| compound | space group | system | lab value | functional | remark | result |
|---|---|---|---|---|---|---|
| Hf1 P1 Si1 Zr1 | R3m | - | - | PET-OMat-S (machine-learned potential) | - | volume 19.0 Å³/atom |
| strontium tin tungsten oxide (SrSnWO6) | P312 | - | - | PBEsol | - | bulk modulus 93 GPa |
| half-Heusler VNiSb | - | at 2.5 GPa | - | LDA | - | net moment 0.63 μB/atom |
| ZrPt2Ni | P4/mmm | - | - | SCAN | doubtful: it includes the strain energy of another functional's geometry | energy of formation -1.03 eV/atom |
| Ag2 Al1 B1 S4 | I-4 | (001) in-plane biaxial strain of -1.5% | - | r2SCAN | without LO-TO splitting | top optical phonon 606 cm-1 |
| HfHgSe2 | P3m1 | - | - | TASK | - | mean electron mass 0.48 m_e |
| aluminum indium arsenide (Al5InAs6) | P-31m | - | - | HSE06 | - | volume 18.9 Å³/atom |
| calcium magnesium fluoride (Ca2MgF6) | I4/mmm | - | - | PBEsol | - | energy of formation -3.65 eV/atom |
| ordered GaAs0.5Sb0.5 | Cm | uniaxial [100] strain of +1.5% | - | r2SCAN | - | longest distance from Sb to its first shell of neighbours 2.660 Å; mean transverse strain -0.270 % |
| Mg4 O1 Te7 | R3 | - | - | rMS-RPBEl | - | calculated band gap 0.65 eV |
| MgHg5S3Se3 | P3m1 | - | - | r2SCAN | - | density 6.917 g/cm³; mean distance to the nearest neighbour 2.578 Å; lattice constant a 4.250 Å; lattice constant c 20.88 Å; mean distance from the Hg site to its 4 nearest neighbours 2.621 Å |
| ordered Ba0.5Sr0.5As | P-6m2 | - | - | vdW-DF3-opt1 | - | lowest optical phonon at the zone centre (negative if imaginary) 95.20 cm⁻¹ |
| Au1 Cl2 I1 K4 | P2/m | - | - | PBEsol | - | mean electronic relative permittivity 2.964; long-wavelength refractive index (mean over directions) 1.722 |
| rock-salt tin selenide | Fm-3m | uniaxial [111] strain of -4.5% | unstrained SnSe (Fm-3m): volume = 27.27 Å³/atom (diffraction) | optPBE-vdW | - | volume 28.0 Å³/atom |
| ordered Sn0.5Ge0.4Si0.1 | Imm2 | sheared by +2.25% between the [001] and [100] axes | - | PET-MAD-S 1.6 (machine-learned potential) | without LO-TO splitting | top optical phonon 337 cm-1 |
| ordered Cd0.4Zn0.6O | Cm | [100] axis strained by +2.4%, remaining dimensions unchanged | Cd0.4Zn0.6O (alloy, wurtzite, P63mc): optical gap = 2.95 eV (direct, electrodeposited polycrystalline film, optical transmission) | DD-RSH-CAM | - | calculated band gap 2.37 eV |
| BaLaZn2Si2 | P-3m1 | -2% biaxial strain in the (0001) plane | - | HSE06 | - | density of states within about 0.2 eV of the Fermi level 0.450 states/eV per atom; energy relative to the unstrained cell 9.564 meV/atom; mean in-plane stress, positive in tension -3.217 GPa |
| Hf2SnTiO8 | Cmm2 | - | - | r2SCAN | - | volume 11.9 Å³/atom |
| Pb2 Se1 Sn2 Te3 | R-3m | - | - | PBEsol | - | lowest optical phonon at the zone centre (negative if imaginary) 34.40 cm⁻¹ |
| RhNiCu intermetallic | P4mm | - | - | PBEsol | - | transverse speed of sound in a polycrystal 2.797 km/s; elastic Debye temperature 409.2 K |
| Al2 S2 Se1 | Immm | - | - | HSE06 | - | volume 19.2 Å³/atom |
| YIr2Sn intermetallic | I4/mmm | - | - | MACE-MPA-0 (machine-learned potential) | - | shear modulus (Hill average) 62.72 GPa; Young's modulus (Hill average) 166.2 GPa; elastic constant C11 218.2 GPa; elastic constant C12 98.12 GPa; elastic constant C13 143.4 GPa; elastic constant C33 231.6 GPa |
| Fe3Al | Fm-3m | -1% biaxial strain in the (001) plane | unstrained Fe3Al (Fm-3m): saturation moment per atom = 1.3 μB | TASK | - | net moment 1.98 μB/atom |
| BaPt4Cd intermetallic | F-43m | (001) in-plane biaxial strain of -1% | - | PBEsol | without LO-TO splitting | top optical phonon 212 cm-1 |